According to MACE-MPA-0 (machine-learned potential), S3Sc2Se3Zr2 (Pm) has a GH of 33.06 GPa, a polycrystalline Young's modulus (Hill) of 75.21 GPa, a ν (Hill average) of 0.137, an aggregate compressional wave velocity VP of 4.248 km s⁻¹, a speed of sound (shear waves, polycrystal) of 2.754 km s⁻¹ and a Debye temperature derived from elastic moduli of 316.0 K.
According to DFT-PBEsol, Al4Ir3Pt (Im-3m) has a ΔHf of -0.89 eV/atom.
At the hybrid DFT (HSE06) level, Ga2Pd5Sr (Immm) (+2.4% (100) biaxial strain, out-of-plane dimension fixed) shows an electronic density of states near the Fermi level (within about 0.2 eV) of 0.245 states/eV per atom, a total energy per atom referenced to zero strain of 14.66 meV/atom and an average in-plane stress (tensile positive) of 5.012 GPa.
According to DFT (LDA), CoCu2 (P-3m1) (+1.5% biaxial strain in the (0001) plane) has an electronic density of states near the Fermi level (within about 0.2 eV) of 0.844 states/eV per atom, an average vF of 3.653 10⁵ m/s, a DOS spin polarization near EF of -56.04 %, a maximum local spin moment of 1.451 μB, a MCA energy (positive for easy-axis anisotropy) of 0.018 meV/atom and a MCA energy density (+ easy axis, − easy plane) of 0.251 MJ/m³.
According to hybrid DFT (HSE06), As4Be2GeSi (Fmm2) has an energy relative to the ordered I-4 structure of 3.771 meV/atom.
According to MS2, ScFeBC (P4/nmm) has a calculated energy gap of 0.00 eV.
At the PET-OMat-S (machine-learned potential) level, TiMnPtIn (F-43m) shows a bulk modulus B of 132 GPa.
According to DFT-PBEsol, CuGd2O4 (I4/mmm) has a mean atomic volume of 12.5 Å3/atom. In experiments on CuGd2O4 (I4/mmm), the volume is 12.85 Å³/atom (diffraction).
According to HSE06+D3(BJ), C10H8I2N2Pt (C2/c) (at 6 GPa) has a calculated energy gap of 2.11 eV.
According to hybrid DFT (HSE06), Pt6SnTa (P4/mmm) (-4.5% (001) biaxial strain, out-of-plane dimension fixed) has a calculated energy gap of 0.00 eV.
According to DFT-PBEsol, Zn3CdHgSeTe4 (Pm) (+3% uniaxial strain along [010]) (remark: doubtful: the gap is so narrow that the bands may be crossed or inverted) has a calculated energy gap of 0.05 eV.
According to hybrid DFT (HSE06), CuMoO4 (Cmcm) has a ΔHf of -1.53 eV/atom. Measurements on CuMoO4 (P-1) find a formation enthalpy of -1.63 eV/atom (298 K).
At the r2SCAN+D3(BJ) level, C2N2Se4 (P21/c) shows a calculated minimum direct band gap of 2.091 eV.
At the DFT-PBEsol level, FeHf4Zn3 (P4/mmm) (FM state) shows an elastic stiffness constant C12 of 108.8 GPa, an elastic stiffness constant C13 of 114.4 GPa, an elastic stiffness constant C33 of 163.4 GPa, an elastic stiffness constant C44 of 61.94 GPa, a ν (Hill average) of 0.333 and an aggregate compressional wave velocity VP of 4.109 km s⁻¹.
According to DFT-PBEsol, PbSe2Zn (P4/mmm) (remark: without LO-TO splitting) has a highest Γ-point phonon frequency of 162 1/cm.
According to DFT-PBEsol, KNbS2 (P-6m2) has a ΔHf of -1.30 eV/atom.
At the HSE12 level, ordered In0.875Al0.125P (Amm2) shows a calculated minimum direct band gap of 1.947 eV.
At the DFT (r2SCAN) level, Si3Ti2Zr2 (C2/m) shows an electronic density of states near the Fermi level (within about 0.2 eV) of 0.604 states/eV per atom.
At the DFT-PBEsol level, TiMnSb (P4/nmm) (remark: without LO-TO splitting) shows a highest Γ-point phonon frequency of 309 1/cm.
According to PBEsol+DMFT, Co3Mo (I4/mmm) (constrained to the MoPt3 lattice) has a largest lasting magnetic moment of any d shell in the paramagnetic regime of 1.068 μB, a maximum equal-time d-shell moment of 1.924 μB and a quasi-particle mass in units of the bare band mass of 2.896.
According to TPSS, Ru2Co3PtAl6 (P4/mmm) has an electronic density of states near the Fermi level (within about 0.4 eV) of 0.493 states/eV per atom, a DOS spin polarization near EF of 7.08 % and a maximum local spin moment of 0.382 μB.
At the DFT-PBEsol level, AlIn6Sb7 (R3m) (uniaxially strained by +1% along [0001]) shows a calculated energy gap of 0.00 eV.
At the PET-OMat-S (machine-learned potential) level, Hg2STe (Pmc21) shows a GH of 11.95 GPa, a polycrystalline Young's modulus (Hill) of 32.68 GPa, a ν (Hill average) of 0.367, an aggregate compressional wave velocity VP of 2.786 km s⁻¹, a speed of sound (shear waves, polycrystal) of 1.276 km s⁻¹ and a Debye temperature derived from elastic moduli of 135.2 K.
At the DFT (r2SCAN) level, Ba2O8Pb4Ti (I4/mmm) shows a ΔHf of -1.99 eV/atom.